DFT results

Q: What does BEEF-vdW give for KEuGeS4 (P21)?
A: The cell volume per atom is 27.7 Å3/atom.
Experimentally, KEuGeS4 (P21) has a volume of 25.33 Å³/atom (167 K, diffraction).

Q: What does PBE0 give for σ-AlTa2?
A: The cell volume per atom is 17.0 Å3/atom.